Within DD-RSH-CAM, AlSiCN in P3m1 is found to have a bandgap calculated with the DD-RSH-CAM functional of 4.98 eV.
Within DD-RSH-CAM, farringtonite magnesium phosphate is found to have a bandgap calculated with the DD-RSH-CAM functional of 10.12 eV.
Ga2ZnGeN4 in I-42m was studied in DD-RSH-CAM, where its bandgap calculated with the DD-RSH-CAM functional equals 3.49 eV. When Ga2ZnGeN4 (alloy, P63mc) is measured, the band gap is 3.02 eV.
AlY3O6 in Cmc21 was studied in DD-RSH-CAM, where its bandgap calculated with the DD-RSH-CAM functional equals 7.54 eV.